Compound; Space group; Case; Method; Remark; Result; experiment
In3PAsSb; Cm; -1.5% uniaxial strain along [100]; r²SCAN; -; "lattice constant a 14.29 Å; b 4.382 Å; unit-cell edge length c 6.200 Å; volumetric mass density 5.394 g/cm³; average nearest-neighbor distance 2.614 Å; shortest P nearest-neighbour distance 2.549 Å"; -
orthorhombic CdO2Zn; Pmc21, No. 26; +1% [100] uniaxial strain; PBE; -; "strain-induced change in total energy 0.336 meV/atom; uniaxial stress (+ tensile, − compressive) 0.821 GPa"; -
In3Ga2AlSb6; Cm; -0.75% biaxial strain in the (001) plane; PBEsol; -; "strain-induced change in total energy 1.146 meV/atom; half-trace of the in-plane stress tensor (compression negative) -0.757 GPa"; -
trigonal AlAs3Ga2; P3m1, No. 156; (10-10)-plane biaxial strain: -1.6%; GFN1-xTB (tight binding); -; minimum optical phonon frequency ω_min at the Γ point (imaginary modes negative) 40.42 cm-1; -
cubic CoLiSc2; Fm-3m, No. 225; -; r²SCAN; -; theoretical bandgap 0.00 eV; -
monoclinic Bi4GeSnTe8; C2/m, No. 12; (001)-plane biaxial strain: -0.75%; r2SCAN+rVV10; -; D(E) averaged from about 0.4 eV below to about 0.4 eV above E_F 0.417 states/eV per atom; -
tetragonal Ce2STe; P4/mmm, No. 123; ε_biax = +1% in the (100) plane, all other strains zero; PET-OMat-S (machine-learned potential); -; "strain-induced change in total energy 1.927 meV/atom; half-trace of the in-plane stress tensor (compression negative) 1.065 GPa"; -
cubic magnesium monoxide (MgO); Fm-3m, No. 225; ε_biax = -2.4% in the (001) plane, all other strains zero; PBE; -; "average nearest-neighbor distance 2.072 Å; shortest Mg nearest-neighbour distance 2.072 Å; largest Mg–ligand distance in the first coordination shell 2.123 Å"; -
tetragonal Al2NiPt; P4/mmm, No. 123; shear strain of +2.25% between the [010] and [001] directions; CHGNet 0.3.0 (machine-learned potential); -; "strain-induced change in total energy 1.113 meV/atom; shear stress σ_s 1.216 GPa"; -
monoclinic Al3GaO8Zn2; Cm, No. 8; -3% [001] uniaxial strain; SevenNet-l3i5 (machine-learned potential); -; average volume per atom 10.3 Å^3/atom; -
trigonal BiCaMg2P; P3m1, No. 156; -; PBEsol; -; minimum optical phonon frequency ω_min at the Γ point (imaginary modes negative) 102.5 cm-1; -
rhombohedral GaInSe2; R3m, No. 160; -; r2SCAN+D3(BJ); doubtful: it includes the strain energy of another functional's geometry; formation energy -0.65 eV atom⁻¹; -
orthorhombic chromium orthoniobate (CrNbO4); Cmmm, No. 65; alternating spin-up and spin-down (010) planes; HSE06; -; largest local magnetic moment (spin contribution) 2.467 μ_B; -
IrCuNiAl3; P4mm; -; PET-OMat-S (machine-learned potential); -; "single-crystal elastic constant C44 106.5 GPa; Poisson's ratio (Hill) 0.294; isotropic aggregate V_P 5.581 km s⁻¹; isotropic aggregate V_S 3.014 km s⁻¹; Debye temperature from elastic wave velocities 425.9 K"; -
rhombohedral bismuth iron oxide (BiFeO3); R3m, No. 160; under 4 GPa; PBEsol; -; "D(E) averaged from about 0.2 eV below to about 0.2 eV above E_F 0.573 states/eV per atom; degree of spin polarisation around E_F -64.47 %; largest local magnetic moment (spin contribution) 2.424 μ_B"; BiFeO3 (rhombohedrally distorted perovskite, R3c) at ambient pressure: ordered moment 4.11 μB (single crystal, for Fe)
Li2TaNbO6; R3; -; PBEsol; -; formation energy -2.73 eV atom⁻¹; -
monoclinic As2H2O10PbRu2; C2/m, No. 12; -; PET-OMat-S (machine-learned potential); "not the ground state; without LO-TO splitting"; highest optical phonon frequency at Γ 3140 cm-1; -
orthorhombic Hf3O8Sn; C222, No. 21; using the Hf3TiO8 cell parameters; AM05; -; theoretical bandgap 4.47 eV; -
orthorhombic H4MgSr; Cmc21, No. 36; under 6 GPa; PBE; -; static dielectric constant 11.9; -
monoclinic GeO8Pb2Si; C2/m, No. 12; -; mBJ; -; electron band mass 0.20 m_e; -
trigonal AsMnSbV; P3m1, No. 156; under 2 GPa; r²SCAN; -; theoretical bandgap 0.00 eV; -
trigonal AlGaSb2; P3m1, No. 156; -; PBE; -; "lattice constant a 4.388 Å; unit-cell edge length c 7.229 Å; volumetric mass density 4.686 g/cm³; average nearest-neighbor distance 2.692 Å"; -
rhombohedral AsGaInSb; R3m, No. 160; -; HSE06; -; theoretical bandgap 0.51 eV; -
orthorhombic Hf3Se8Zr; Cmmm, No. 65; -; PBEsol; -; average volume per atom 22.4 Å^3/atom; -